DFT results

hexagonal Ti3V2Si3 (P63/mcm); r²SCAN; incompressibility 161 GPa
tetragonal ZrPt8 (I4/mmm); r²SCAN; incompressibility 254 GPa
hexagonal SmPO4; r2SCAN+rVV10; incompressibility 110 GPa; vs lab value: SmPO4 (P21/c): bulk modulus 127 GPa (polycrystal)
monoclinic CaAuO2 (C2/m); r²SCAN; incompressibility 105 GPa
tetragonal La2Y2O (P4/mmm); r2SCAN+rVV10; incompressibility 56 GPa
InGeSe3 (P-31m); r2SCAN+rVV10; incompressibility 32 GPa
Ruddlesden–Popper Ba3Sn2O7; r²SCAN; incompressibility 125 GPa
tetragonal Zr4NiZn (P4/mcc); r²SCAN; incompressibility 112 GPa
CaCo2Mn2O8 (Imm2); r2SCAN+U; incompressibility 141 GPa
CrTaO5 (P4/n); r2SCAN+U+rVV10; incompressibility 58 GPa
cubic Ni7Ge (Fm-3m); GGA-PBEsol; incompressibility 224 GPa
tetragonal MgCd3S4 (I-42m); r2SCAN+rVV10; incompressibility 62 GPa